DFT (PBE) predicts that TaSbS5 (space group I4mm) has a volume of 36 Å³ per atom.

DFT (PBE) predicts that CoPdSi2 (space group P4/mmm) has a volume of 12 Å³ per atom.

PBE+U gives Mg2VCr2O8 (space group Cmce) a volume of 11 Å³ per atom.

MS2 gives hexagonal molybdenum phosphide a volume of 14 Å³ per atom. Experimentally, it has a volume of 14.35 Å³/atom (diffraction).